Calculated properties

W2MoCo3 (110) surface (Pmm2, No. 25), 4.3 Å thick film; SOGGA; work function φ 4.75 eV
Cs2AgAuCl6 (I4/mmm, No. 139); DFT-HSE06; V/N 31.9 Å^3/atom; vs lab value: volume 29.98 Å³/atom (diffraction)